First-principles data

rhombohedral MnSeTeZn (R3̄m, rhombohedral) by PET-OMat-S (machine-learned potential) => wavenumber of the lowest-lying optical phonon at the Brillouin zone centre (negative if imaginary) 32.94 cm-1
hexagonal gallium monoarsenide (P6₃/mmc, hexagonal) by PBE => incompressibility 64 GPa [measured: GaAs (zincblende, F-43m): bulk modulus = 75.4 GPa]
rhombohedral GaIn₂O₆Y (R3, rhombohedral), -2% axial strain in the [11̄00] direction by PBE => strain energy E_s 2.690 meV per atom, axial stress under uniaxial loading (tensile positive) -3.425 GPa
shandite-type Ni₃S₂Sn₂ (R3̄m, rhombohedral), +0.5% (101̄0) biaxial strain by PBEsol => lattice parameter c 13.11 Å, mass density 7.135 g cm⁻³, mean NN distance 2.316 Å, min. Sn–1NN distance 2.682 Å, longest Sn–X distance (X = first-shell neighbor) 2.871 Å, strain component in the direction normal to (101̄0) -0.479 % [measured: unstrained Ni3S2Sn2 (R-3m): a = 5.461, c = 13.188 Å; unstrained Ni3S2Sn2 (rhombohedral, R-3m): density = 6.97 g/cm³ (calculated from X-ray cell)]
rhombohedral BiInSe₂Te (R3m, rhombohedral) by PBEsol+D3 => c33 64.68 GPa, c44 20.68 GPa, ν_VRH 0.336
manganous bromide, ultrathin sheet, biaxial strain ε_∥ = +1.5% by MACE-MPA-0 (machine-learned potential) (remark: without LO-TO splitting) => highest-frequency Γ mode without LO–TO splitting 208 cm-1
wurtzite GaN (P63mc) by HSE06+D3(BJ) => theoretical E_gap 3.2 eV [measured: band gap = 3.4 eV (bulk)]
tetragonal GeO₂Pb (P4/nmm, tetragonal) by r2SCAN+rVV10 => theoretical E_gap 1.5 eV
Hf3WO8 (Pmmm), +1% biaxial strain in the (001) plane by PBEsol => V/N 10 Å³/atom
monoclinic CoSi₄Ti₂Zr (Pm, monoclinic) by PET-OMat-S (machine-learned potential) (remark: without LO-TO splitting) => highest-frequency Γ mode without LO–TO splitting 449 cm-1
rhombohedral Bi₂FeO₆Sc (R3, rhombohedral), in the Bi₂FeAlO₆ lattice by PBE => density of states N(E) averaged over approximately E_F ± 0.2 eV 0.949 states/eV per atom, spin polarisation of the electronic states near the Fermi level -24.91 %
trigonal Li₂O₁₂TlV₆ (P3̄, trigonal) by r2SCAN => theoretical lowest unoccupied minus highest occupied band energy on the Brillouin-zone sampling grid (can exceed the band gap, 0 if smaller than 0.1 eV) 0.00 eV
monoclinic C₇Si₅ (Cm, monoclinic), +0.5% (010) biaxial strain by GFN1-xTB (tight binding) => density of states N(E) averaged over approximately E_F ± 0.4 eV 0.120 states/eV per atom
NbO₂Se₂Ta, ultrathin sheet by SevenNet-0 (machine-learned potential) => ΔE_f -1.5 eV per atom
monoclinic ordered Si₀.₅Ge₀.₅ (Cm, monoclinic), +3% (001) biaxial strain by HSE06 => theoretical E_gap 0.6 eV [measured: Si0.5Ge0.5 (alloy, amorphous): optical gap = 1.45 eV (film, hydrogenated a-Si,Ge:H, about 50 at.% Ge, glow discharge, Tauc plot)]
hexagonal FeGeMn (P6₃/mmc, hexagonal), +1% (0001) biaxial strain by LDA => theoretical E_gap 0.0 eV
trigonal AgCuPt (P3m1, trigonal) by PET-OMat-S (machine-learned potential) => wavenumber of the lowest-lying optical phonon at the Brillouin zone centre (negative if imaginary) 65.01 cm-1
Al2PN (P-4m2), at 2 GPa by PET-MAD-S 1.6 (machine-learned potential) => wavenumber of the lowest-lying optical phonon at the Brillouin zone centre (negative if imaginary) 240.5 cm-1
trigonal ordered Sc₀.₅Ga₀.₅N (P3m1, trigonal), +3% (112̄0) biaxial strain by HSEsol => theoretical E_gap 3.1 eV
monoclinic Ga₂NP (Cm, monoclinic), +1% axial strain in the [100] direction by PBEsol => density of states N(E) averaged over approximately E_F ± 0.4 eV 0.023 states/eV per atom, strain energy E_s 0.797 meV per atom, axial stress under uniaxial loading (tensile positive) 1.717 GPa
rhombohedral Al₂Mg₃O₆ (R3m, rhombohedral) by PBEsol => elastic Debye temperature θ_D 633.8 K
orthorhombic diruthenium trisilicide (Pbcn, orthorhombic) by PBEsol => longest Si–X distance (X = first-shell neighbor) 2.806 Å
rhombohedral ordered Cd₀.₈Hg₀.₂Te (R3m, rhombohedral) by PET-OMat-S (machine-learned potential) => wavenumber of the lowest-lying optical phonon at the Brillouin zone centre (negative if imaginary) 18.17 cm-1
trigonal CdNSbSn (P3m1, trigonal) by PET-OMat-S (machine-learned potential) => c44 7.04 GPa
trigonal Al₃N₂P (P3m1, trigonal) by PBE => lattice parameter along the a axis 3.323 Å, lattice parameter c 8.450 Å, mass density 2.875 g cm⁻³, mean NN distance 1.978 Å
LiBaBiTeO6 (F-43m) by PBE (remark: doubtful) => hole effective mass (harmonic mean over directions) 1.396 m_e
CaMnPb2 (I-4m2), +2% biaxial strain in the (001) plane by PBE => V/N 27 Å³/atom
tetragonal potassium hexachloroniobate(V) (I4̄m2, tetragonal) by MS2 (remark: doubtful) => effective mass of electrons 1.69 m_e
monoclinic AlGa₂N₃ (Cc, monoclinic) by HSE06@PBE => theoretical E_gap 3.8 eV [measured: AlGa2N3 (alloy, P63mc): band gap = 4.09 eV (film, photoluminescence peak)]
B2 RuZr by revPBE => density of states N(E) averaged over approximately E_F ± 0.2 eV 0.315 states/eV per atom, mean magnitude of the group velocity on the Fermi surface 5.927 10⁵ m/s
hexagonal Co₆MoNb (P6̄m2, hexagonal), -1.2% axial strain in the [112̄0] direction by PBE => avg. transverse strain ε_T 0.328 %
trigonal Hf₃Se₇TaTe (P3m1, trigonal), +1.5% axial strain in the [0001] direction by rVV10 => density of states N(E) averaged over approximately E_F ± 0.4 eV 0.287 states/eV per atom, strain energy E_s 0.690 meV per atom, axial stress under uniaxial loading (tensile positive) 0.575 GPa